First-principles data

Formula  Symmetry  System  Method  Remark  Result  experiment
cubic ClNa  F-43m  -  PBE  -  mean high-frequency relative permittivity 2.078; orientationally averaged refractive index in the long-wavelength limit 1.442; double refraction (ne − no) 0.000  ClNa (Fm-3m): refractive index = 1.5442 (at 589 nm, 293 K); ClNa (cubic, Fm-3m): electronic permittivity = 2.25
rock-salt CSi  -  -  MACE-MPA-0 (machine-learned potential)  -  formation enthalpy 0.49 eV per atom  CSi (phase not stated): formation enthalpy = -67 kJ/mol (298 K)
monoclinic CoH2O5Se  C2/c  ε_biax = -1% in the (001) plane  PET-OMat-S (machine-learned potential)  -  volume 11.1 Å³ per atom  -
tetragonal Hf3NbO8  P-4m2  ε_biax = +1.6% in the (110) plane  r2SCAN+rVV10  doubtful: the average over energy may be far from the value at the Fermi level itself, and can even change the other way  density of electronic states g(E) within roughly 0.4 eV on either side of the Fermi level 0.254 states/eV per atom  -